First-principles data

* Sc4InN5 in R-3m, rhombohedral, ε_biax = +3% in the (0001) plane: r2SCAN a-axis lattice constant 3.315 angstrom, unit-cell parameter c 38.62 angstrom, crystallographic density Dx 4.944 g cm⁻³, mean distance to the closest neighbouring atom 2.297 angstrom, min. In–1NN distance 2.345 angstrom, longest center-to-vertex distance in the In coordination polyhedron 2.345 angstrom
* 4H-silicon carbide, relaxed from P63mc: PBE E_form -0.27 eV/atom; vs experiment: formation enthalpy -66.6 kJ/mol, or -0.345 eV/atom (4H)
* Cd2SSe in R3m, rhombohedral, ε_biax = +1.5% in the (0001) plane: PBE relative change in the (0001) interplanar spacing -1.224 %
* Hf2ZrSnS8, sheet, on the lattice of Hf2TiSnS8: LDA ionization potential (IP) 6.47 eV
* Fe2SeTe in Pmmn, orthorhombic, -0.8% uniaxial strain parallel to [001]: PBEsol average DOS within approximately ±0.2 eV of the Fermi level 0.988 states/eV per atom, spin polarization near the Fermi level -20.69 %, maximum site-projected spin moment 1.579 μ_B, strain energy per atom 0.411 meV/atom, uniaxial stress σ (positive in tension) -0.996 GPa
* YSc3Al3N7 in R3m: PBE calculated lowest direct band-gap energy E_dir 1.311 eV
* ScYAl2O6 in P-3m1, trigonal, -3% (0001) biaxial strain, out-of-plane dimension fixed: LDA mh* (harmonic average over directions) 1.145 m_e
* B2 nickel monoaluminide, ε_biax = +0.75% in the (001) plane: PBEsol volume 11.8 Å^3/atom; vs experiment: unstrained NiAl (Pm-3m): volume 11.96 Å³/atom (diffraction)
* B11 TiCu, ε_biax = +0.75% in the (110) plane: EAM (force field) volume 15.0 Å^3/atom; vs experiment: unstrained TiCu (P4/nmm): volume 14.22 Å³/atom (diffraction)
* Cu7Co in Pmmm, orthorhombic: PBE average DOS within approximately ±0.2 eV of the Fermi level 0.592 states/eV per atom, spin polarization near the Fermi level -44.58 %, maximum site-projected spin moment 1.510 μ_B
* tetragonal WO3 in P4/ncc, +3.6% biaxial strain in the (001) plane: PBEsol (remark: doubtful) effective mass of electrons 0.24 m_e; vs experiment: unstrained WO3 (P21/c): electron mass 0.9 m_e (298 K, approximate value)
* NaNdO2 in I41/amd: HSE06 magnetic moment 0.75 μB/atom